Calculated properties

trigonal MoSiC₂ [#156], biaxial ε∥ = +1.5%, (0001) plane by PET-OMat-S (machine-learned potential) -> cell volume per atom 11.8 Å³ per atom
rutile vanadium(IV) oxide, uniaxially strained by +3% along [100] by PET-OMat-S (machine-learned potential) -> cell volume per atom 10.4 Å³ per atom; vs expt.: unstrained VO2 (P42/mnm): volume 9.77 Å³/atom (diffraction)
orthorhombic Fe₂RhPt₃Ni₂ [#65] by WC -> computed band gap 0.00 eV
CrNiSe2 [P-3m1], at 2.5 GPa by PET-OMat-S (machine-learned potential) -> cell volume per atom 16.2 Å³ per atom
trigonal ordered Ga₀.₈₇₅Al₀.₁₂₅P [#156] by PBEsol -> cell volume per atom 20.1 Å³ per atom
hexagonal zirconium(IV) carbide (ZrC) [#186], biaxially strained by -3% in the (0001) plane, cell otherwise fixed by PBEsol -> hole conductivity effective mass (directional harmonic mean) 1.003 m_0, strain energy per atom 35.61 meV atom⁻¹, average in-plane normal stress (+ tensile, − compressive) -12.48 GPa
trigonal CdZn₅O₆ [#156], biaxially strained by +1% in the (0001) plane, cell otherwise fixed by PBE -> computed band gap 0.23 eV
monoclinic GaVS₂Se₂ [#6] by LDA -> density of states within about 0.2 eV of the Fermi energy 0.513 states/eV per atom
monoclinic Fe₅Ni₃ [#5], uniaxially strained by -4.5% along [010] by PBEsol -> computed band gap 0.00 eV
monoclinic MgZnW₂O₈ [#3], uniaxially strained by +0.5% along [001] by PBEsol -> strain energy per atom 0.147 meV atom⁻¹, uniaxial stress σ (positive in tension) 1.051 GPa
cubic LiMnAu₂ [#225], at a pressure of 2 GPa by LAK -> total magnetic moment per atom 1.09 μ_B/atom
trigonal Sr₃HfTi₂O₉ [#164] by MACE-MPA-0 (machine-learned potential) -> modulus of rigidity (Hill average) 100.7 GPa, aggregate Young's modulus Y (VRH) 251.6 GPa, elastic tensor component C11 303.2 GPa, elastic tensor component C12 102.1 GPa, elastic tensor component C13 103.2 GPa, elastic tensor component C33 281.8 GPa
ZrTiH2 [Pmmm], +2% biaxial strain in the (010) plane, other dimensions held by LAK -> density of states within about 0.2 eV of the Fermi energy 0.462 states/eV per atom, average electron speed at the Fermi level 3.196 10⁵ m/s
rhombohedral PtCu₂Al [#166] by EAM (force field) -> cell volume per atom 12.9 Å³ per atom
purple plague (AuAl2) [Fm-3m], at 16 GPa by rev-vdW-DF2 -> density of states within about 0.2 eV of the Fermi energy 0.289 states/eV per atom, average electron speed at the Fermi level 10.92 10⁵ m/s
monoclinic HfNbV₂O₈ [#3], non-spin-polarized by PBE -> a 5.493 Å, unit cell dimension b 5.500 Å, c-axis length 5.624 Å, calculated density 5.599 g/cm^3, ⟨dNN⟩ 1.962 Å